First-principles data

With revPBE+D3, we obtain for antigorite m = 17 (Mg₄₈Si₃₄O₈₅(OH)₆₂) an elastic constant C33 of 172 GPa, an elastic constant C44 of 65.9 GPa and an elastic constant C66 of 16.8 GPa.

With revPBE, we obtain for Mn₇SiO₁₂ (space group I4₁/acd) an elastic constant C33 of 265 GPa, an elastic constant C44 of 71.8 GPa and an elastic constant C66 of 53.0 GPa.

With LAK, we obtain for jacobsite (manganese ferrite) an elastic constant C33 of 222 GPa, an elastic constant C44 of 85.1 GPa and an elastic constant C66 of 85.1 GPa.

Calculations on indium vanadate (InVO₄) (space group Cmcm) with r²SCAN+rVV10 yield an elastic constant C33 of 155 GPa, an elastic constant C44 of 49.1 GPa and an elastic constant C66 of 36.1 GPa.

Calculations on hcp magnesium with optB88-vdW yield an elastic constant C33 of 56.4 GPa, an elastic constant C44 of 16.1 GPa and an elastic constant C66 of 16.5 GPa. As measured, it has a C33 of 61.7 GPa (hexagonal, single crystal, 293 K, ultrasonic), a C44 of 16.6 GPa (single crystal, 298 K, adiabatic) and a C66 of 16.9 GPa (hexagonal, single crystal, 298 K).

With PBE, we obtain for Be2SiO4 (space group R-3) an elastic constant C33 of 369 GPa, an elastic constant C44 of 85.0 GPa and an elastic constant C66 of 89.6 GPa. When it is measured, the C33 is 391 GPa (phenacite, single crystal, 298 K) and the C44 is 91.4 GPa.

With optB86b-vdW, we obtain for sodium chlorate (NaClO₃) (space group P2₁3) an elastic constant C33 of 58.1 GPa, an elastic constant C44 of 13.0 GPa and an elastic constant C66 of 13.0 GPa. Experiment gives NaClO3 (P213) a C44 of 11.6 GPa (cubic, single crystal, 298 K).

Calculations on cubic diamond (carbon) with HSE06 yield an elastic constant C33 of 1137 GPa, an elastic constant C44 of 609 GPa and an elastic constant C66 of 609 GPa. As measured, it has a C44 of 577.4 GPa (diamond, single crystal, Brillouin scattering).

Calculations on C15 yttrium dialuminide with rev-vdW-DF2 yield an elastic constant C33 of 176 GPa, an elastic constant C44 of 57.7 GPa and an elastic constant C66 of 57.7 GPa.

With r²SCANh, we obtain for half-Heusler ZrCoSb (space group F4̄3m) an elastic constant C33 of 307 GPa, an elastic constant C44 of 76.5 GPa and an elastic constant C66 of 76.5 GPa.

With r²SCAN0, we obtain for YAB (YAB) an elastic constant C33 of 289 GPa, an elastic constant C44 of 80.2 GPa and an elastic constant C66 of 106 GPa. When it is measured, the C33 is 270.9 GPa (295 K, ultrasonic pulse-echo) and the C44 is 74.9 GPa (295 K, ultrasonic pulse-echo).

Calculations on spinel zinc gallate (space group Fd3̄m) with r²SCAN+rVV10 yield an elastic constant C33 of 276 GPa, an elastic constant C44 of 119 GPa and an elastic constant C66 of 119 GPa.